{"compound": "Fe₂Co₂PtNi", "space_group": "#38", "method": "DFT-PBEsol", "volume [Å³/atom]": 11.6}
{"compound": "WGeSi", "space_group": "#6", "method": "DFT-PBEsol", "remark": "doubtful: it includes the strain energy of another functional's geometry", "formation energy from the elements [eV per atom]": -0.21}
{"compound": "Re₂Zn", "space_group": "#139", "method": "DFT-PBE", "lowest optical-branch frequency at the BZ center (negative for an imaginary mode) [cm⁻¹]": 172.4}
{"compound": "Cd₅MgS₅Se", "space_group": "#156", "system": "at 0.5 GPa", "method": "PW91", "calculated direct band gap [eV]": 0.926}
{"compound": "CuFe₇C₂", "space_group": "#123", "system": "-0.5% biaxial strain in the (001) plane", "method": "DFT (LDA)", "εzz (z normal to the (001) plane) [%]": 0.327}
{"compound": "VWN₂", "space_group": "#166", "system": "at 10 GPa", "method": "DFT-r2SCAN", "remark": "doubtful", "density of electronic states g(E) within roughly 0.2 eV on either side of the Fermi level [states/eV per atom]": 0.730, "mean Fermi speed [10⁵ m/s]": 3.738}
{"compound": "CsPbBr₂Cl", "space_group": "#123", "method": "DFT-PBEsol", "calculated Eg [eV]": 1.48, "measured": "CsPbBr2Cl (alloy, Pnma): band gap = 2.59 eV"}
{"compound": "Dion–Jacobson layered perovskite CsLaNb₂O₇", "system": "+1% uniaxial strain along [100]", "method": "RPBE", "calculated Eg [eV]": 1.52}
{"compound": "B2 IrAl", "space_group": "Pm-3m", "method": "DFT (LDA)", "volume [Å³/atom]": 13.1}
{"compound": "BiMn₂VO₇", "space_group": "#8", "method": "WC", "remark": "doubtful", "directionally averaged hole effective mass (harmonic mean) [m₀]": 1.264}
{"compound": "NbMo₂ReS₈", "system": "atomically thin sheet, +2% biaxial strain in its plane", "method": "DFT-PBEsol", "valence band maximum below the vacuum level [eV]": 5.57}
{"compound": "Mg₄As₂O₉", "space_group": "#165", "system": "-2.4% biaxial strain in the (0001) plane", "method": "HSE06+D3(BJ)", "calculated Eg [eV]": 5.19}
{"compound": "InSbSe₂Te", "system": "atomically thin sheet", "method": "GLLB-SC", "directionally averaged hole effective mass (harmonic mean) [m₀]": 0.378}
{"compound": "Mg₄Zn₃O₇", "space_group": "#166", "method": "SevenNet-0 (machine-learned potential)", "Voigt–Reuss–Hill shear modulus [GPa]": 69.54, "Hill Young's modulus EH [GPa]": 181.1, "elastic tensor component C11 [GPa]": 261.0, "elastic tensor component C12 [GPa]": 102.2, "elastic tensor component C13 [GPa]": 92.36, "elastic tensor component C33 [GPa]": 274.9}
{"compound": "4H-GeC", "system": "+2% biaxial strain in the (0001) plane, other dimensions held", "method": "MACE-MPA-0 (machine-learned potential)", "lowest optical-branch frequency at the BZ center (negative for an imaginary mode) [cm⁻¹]": 109.5}
{"compound": "Sr₂HfTiO₆", "space_group": "#83", "method": "MACE-MPA-0 (machine-learned potential)", "elastic tensor component C44 [GPa]": 99.39, "ν (Hill average)": 0.243, "polycrystalline longitudinal sound velocity [km/s]": 6.864, "speed of sound (shear waves, polycrystal) [km/s]": 4.000, "θD from elastic constants [K]": 560.4}
{"compound": "zinc-blende GaSb", "space_group": "F-43m", "method": "TPSS", "volume [Å³/atom]": 29.4}
{"compound": "MgO", "method": "optB88-vdW", "calculated Eg [eV]": 4.96, "measured": "band gap = 7.8 eV (direct)"}
{"compound": "Al₃PAs₂", "space_group": "#119", "system": "+3.6% uniaxial strain along [001]", "method": "DFT-PBE", "volume [Å³/atom]": 22.9}
{"compound": "Zn₅C₂Te", "space_group": "#189", "system": "-1% biaxial strain in the (0001) plane", "method": "DFT-PBE", "volume [Å³/atom]": 16.8}
{"compound": "Au₄NiIn₂Sn", "space_group": "#25", "method": "DFT-PBEsol", "formation energy from the elements [eV per atom]": -0.05}
{"compound": "SrFe₂ZrO₆", "space_group": "#44", "system": "+0.5% biaxial strain in the (001) plane", "method": "DFT-PBEsol", "volume [Å³/atom]": 10.8}
{"compound": "AgTaO₃", "space_group": "#15", "method": "HSE06+D3(BJ)-ATM", "calculated direct band gap [eV]": 3.704}
{"compound": "Si", "method": "DFT-PBEsol", "volume [Å³/atom]": 20.1, "measured": "volume = 20.02 Å³/atom (diffraction)"}